Crystal; Space group; System; Method; Result; measured
monoclinic RbInSe2; C2/m, No. 12; -; hybrid DFT (HSE06); atomic volume 28.9 Å³ per atom; RbInSe2 (C2/c): volume = 32.77 Å³/atom (diffraction)
Ti2ZrMoSe8; -; two-dimensional structure; optPBE-vdW; "average DOS within approximately ±0.4 eV of the Fermi level 0.444 states/eV per atom; spin polarisation of the electronic states near the Fermi level 16.29 %; maximum local spin moment 1.255 Bohr magnetons"; -